First-principles data

Compound, Symmetry, System, Theory, Remark, Electron effective mass m* [mₑ], expt.
ZnInGaSe3Te, "P1, #1", "+2.4% uniaxial strain along [100], other dimensions held", PBEsol, -, 0.12, -
HfWO5, "Pm, #6", +2% biaxial strain in the (001) plane, PBEsol, doubtful, 0.98, -
Bi2S3, Pccn, -, r2SCAN, doubtful, 0.36, "Bi2S3 (Pnma): electron mass = 0.76 m_e (polycrystal, 3.4e+19 carriers per cm³, 295 K)"
LiLuNiPb, F-43m, +1% biaxial strain in the (001) plane, r2SCAN, doubtful, 0.64, -